PET-OMAD-S (machine-learned potential) run on HfAl2CaO6 (Imm2), +2.4% uniaxial strain along [100] finished: energy relative to the unstrained cell = 4.813 meV/atom, uniaxial stress, positive in tension = 6.406 GPa
MACE-MPA-0 (machine-learned potential) run on CdZnCa8O10 (R-3m) (remark: without LO-TO splitting) finished: top optical phonon = 517 cm-1
PBE run on Au3PtCo2Fe2 (P4mm), on the lattice of Fe2Co2PtNi3 finished: density of states within about 0.2 eV of the Fermi level = 0.671 states/eV per atom, spin polarisation near the Fermi level = -54.41 %, largest spin moment on one atom = 2.678 μB
HSE06 run on titanium tribromide, sheet, +0.75% biaxial strain in its plane finished: net moment = 0.25 μB/atom
PBEsol run on CoIrMn2Ge2 (P-6m2), +1% biaxial strain in the (0001) plane finished: strain normal to the (0001) plane = -0.532 %
MACE-MPA-0 (machine-learned potential) run on TaZnSrO4 (I4mm) finished: energy of formation = -2.46 eV/atom
PBEsol run on CdPbSe2 (R3m), at 2 GPa finished: lattice constant a = 4.246 Å, lattice constant c = 24.08 Å, density = 6.328 g/cm³, mean distance to the nearest neighbour = 2.670 Å, shortest distance from Se to its first shell of neighbours = 2.597 Å, longest distance from Se to its first shell of neighbours = 2.835 Å
GFN1-xTB (tight binding) run on NbSi3C4 (P3m1) finished: lowest optical phonon at the zone centre (negative if imaginary) = 93.74 cm⁻¹
r2SCAN run on Na2Mn3VO8 (R-3m) finished: density of states within about 0.4 eV of the Fermi level = 0.323 states/eV per atom, spin polarisation near the Fermi level = 84.43 %, largest spin moment on one atom = 3.346 μB
PBE run on SiPb (P6_3/mmc) finished: density = 7.629 g/cm³, mean distance to the nearest neighbour = 2.962 Å, lattice constant a = 3.967 Å, lattice constant c = 7.515 Å, shortest distance from Pb to another atom = 2.962 Å
PBE run on GST124 (I-4m2) (remark: doubtful: it includes the strain energy of another functional's geometry) finished: energy of formation = 0.01 eV/atom; vs measured: GeSb2Te4 (layered tetradymite-like, R-3m): formation enthalpy = -79.14 kJ/mol (298 K, silver-saturated, extrapolated from 455-505 K, EMF of galvanic cells)
PBE run on calcium sulfate (F-43m), +1% uniaxial strain along [001], other dimensions held (remark: doubtful: differences from other cells or methods may come from unequal k-meshes, smearings or other settings; without LO-TO splitting) finished: top optical phonon = 1065 cm-1; vs measured: unstrained CaSO4 (Cmcm): highest zone-centre phonon = 1160 cm⁻¹ (Raman)
r2SCAN run on θ-Ga2Cu, -2.25% biaxial strain in the (001) plane finished: density of states within about 0.2 eV of the Fermi level = 0.237 states/eV per atom, mean Fermi velocity = 11.52 10⁵ m/s, mean in-plane stress, positive in tension = -4.065 GPa
vdW-DF-cx run on NiCo3B2 (Fmm2), -0.75% uniaxial strain along [010] finished: density of states within about 0.2 eV of the Fermi level = 1.233 states/eV per atom, spin polarisation near the Fermi level = -51.08 %, largest spin moment on one atom = 0.793 μB
PBE run on β-tin nitride finished: lowest optical phonon at the zone centre (negative if imaginary) = 56.39 cm⁻¹
PBE+D3(BJ) run on VInO2Se2 (P-6m2) finished: spin polarisation near the Fermi level = -39.65 %, largest spin moment on one atom = 0.424 μB
LDA run on Ag6PAs (P4/mmm) finished: density of states within about 0.2 eV of the Fermi level = 0.328 states/eV per atom
PBEsol run on CaBa2As2 (Cmc2_1) finished: volume = 34.6 Å³/atom
LDA run on PdIrGeSi (Pm), +2.4% biaxial strain in the (100) plane, other dimensions held finished: mean distance to the nearest neighbour = 2.439 Å, shortest distance from Pd to its first shell of neighbours = 2.435 Å, longest distance from Pd to its first shell of neighbours = 3.067 Å
r2SCAN run on Mg3Al3InSc2O12 (Cm), +0.5% biaxial strain in the (001) plane finished: calculated band gap = 4.34 eV
PBE run on HZO (P-4m2), +1.6% biaxial strain in the (001) plane, other dimensions held finished: calculated band gap = 3.99 eV
r2SCAN run on TiMoAl (F-43m) finished: energy of formation = 0.58 eV/atom
MACE-MPA-0 (machine-learned potential) run on cubic barium titanate, -4.5% biaxial strain in the (001) plane finished: lowest optical phonon at the zone centre (negative if imaginary) = -284.4 cm⁻¹
MACE-MPA-0 (machine-learned potential) run on PdCs2I6 (I4/mmm), -1% biaxial strain in the (001) plane finished: lowest optical phonon at the zone centre (negative if imaginary) = -27.72 cm⁻¹